Ta₂CaO₆ (space group P4₂/mnm), (100) slab, thickness t = 9.8 Å by GGA-PBE → electron affinity 4.56 eV
hexagonal GeO₂, Ga-for-Ge substitution (GaGe), doped with 16.7% gallium by WC (remark: doubtful: the result may owe much to the strain of another method's geometry) → calculated widest gap near the Fermi level 2.793 eV, calculated gap between filled and empty levels 0.293 eV; vs experiment: undoped GeO2 (hexagonal, quartz type, P3121): band gap = 6.6 eV
HfTe₂ (space group P3̄m1) by LDA → density of states within about 0.2 eV of the Fermi level 0.307 states/eV per atom, mean Fermi velocity 5.194 10⁵ m/s
PbGeSSe (space group Pmn21) by GGA-PBE → volume 25.8 Å³ per atom
face-centered cubic Cu, (001) slab, thickness t = 10.9 Å by EAM (force field) → surface energy 1.35 J/m²; vs experiment: Cu (Fm-3m): mean surface energy = 1.65 J/m² (solid-vapour)
ordered GeS₀.₅Se₀.₅, neutral vacant Ge site (VGe) (next to 2 S and 1 Se) in a sheet, 36-atom supercell by LDA (remark: doubtful) → work function 4.95 eV
VLu₂AsO₈ (space group I4̄m2) by GGA-PBE → volume 13.1 Å³ per atom
SnSiC2 (space group P3m1) by HSE06@PBE → calculated widest gap near the Fermi level 1.552 eV, calculated gap between filled and empty levels 1.552 eV
ordered AlSe₀.₅S₀.₅ (space group P3̄m1) by HSE06@PBE → calculated band gap 1.96 eV
ordered W₀.₅Mo₀.₅S₂ (space group Pmmn) by GGA-PBE (remark: doubtful: it includes the strain energy of another functional's geometry) → formation energy -0.83 eV per atom
MgZrRuGa (space group F-43m) by GGA-PBEsol → density of states within about 0.4 eV of the Fermi level 0.580 states/eV per atom
9R Li, substitutional Cd atom (CdLi) (site 1 of 2), 1/48 substitution by GGA-PBEsol → lattice constant a 3.052 Å, lattice constant c 22.46 Å, mean distance from the doped site to its 12 nearest neighbours 2.974 Å, change in volume per atom -1.324 %
TiZrHf₂S₈ (space group P2/m), isolated sheet, layer number N = 1 by HSE → ionization energy 6.81 eV
zinc-blende AlSb, (110) slab, thickness t = 19.5 Å by r²SCAN → electron affinity 4.22 eV; vs experiment: electron affinity = 3.65 eV (single crystal, (110) face, photoelectric threshold minus gap)
WMoZnCdO₈ (space group P2) by GGA-PBEsol (remark: doubtful) → electron effective mass 1.96 electron masses
LuAuSn (space group F-43m) by GGA-PBEsol → calculated band gap 0.00 eV
Sr (space group Fm3̄m) by PBEsol+D3(BJ) → volume 48.7 Å³ per atom; vs experiment: volume = 56.32 Å³/atom (diffraction)
Fe₂MoB₄ (space group Immm), (001) slab, thickness t = 6.3 Å by GGA-PBEsol → surface energy 2.77 J/m²
ordered Sc₀.₅In₀.₅N (space group P4/mmm), (110) slab, thickness t = 4.5 Å by GGA-PBE → electron affinity 3.70 eV
Sn₂Si₄CGe₅ (space group P1), neutral native Sn interstitial (Snᵢ), 24-atom cell, chemical potentials of the pure elements by r²SCAN → formation energy 3.01 eV
diamond cubic Si (space group Fd3̄m), (110) slab, 9.7 Å slab, dangling bonds saturated with H by GGA-PBE → ionization energy 4.73 eV
Sr₂NaO₆Cl (space group Fm3̄m), neutral vacant Na site (VNa), 40-atom cell, chemical potentials of the pure elements by GGA-PBE (remark: doubtful: it includes the strain energy of another functional's geometry) → formation energy 2.46 eV
ordered Hf₀.₅Zr₀.₅O₂ (space group P2₁/m), (010) slab, thickness t = 7.2 Å by GGA-PBE → ionization energy 5.94 eV
ZnHgSeSO₈ (space group Pm) by PBE+D3(BJ) (remark: doubtful) → hole mass (harmonic mean over directions) 1.786 m_e
MgGeP₂ (space group Pna2₁), Ga-for-Ge substitution (GaGe), 1/8 substitution by PW91 (remark: doubtful: it includes the strain energy of another functional's geometry) → substitution energy 0.28 eV
body-centered tetragonal In, (110) slab, thickness t = 19.5 Å by GGA-PBE → density of states within about 0.2 eV of the Fermi level 0.540 states/eV per atom
FeMoSi2 (space group P21), (100) surface, 9.3 Å film by r2SCAN+rVV10 (remark: doubtful: it includes the strain energy of another functional's geometry) → surface energy 2.91 J/m²
KNa4CuSb2 (space group R-3m), Ge substituting for Sb, 1 in 8 by PBEsol+D3 → calculated widest gap near the Fermi level 0.472 eV, calculated gap between filled and empty levels 0.000 eV
Cd₃SSeTe (space group P3m1), (112̄0) slab, thickness t = 6.5 Å by GGA-PBE → ionization energy 5.52 eV
Ga2AlP3 (space group I-4m2) by MACE-MPA-0 (machine-learned potential) → formation energy -0.50 eV per atom
Li₄Nb₃Ti (space group R3̄m), at a (111) biaxial strain of -1% by r²SCAN → density of states within about 0.4 eV of the Fermi level 0.573 states/eV per atom
BaSr3S4 (space group Pm-3m) by rSCAN (remark: doubtful: it includes the strain energy of another functional's geometry) → energy of mixing from SrS and BaS in the Fm-3m structure 29.37 meV/atom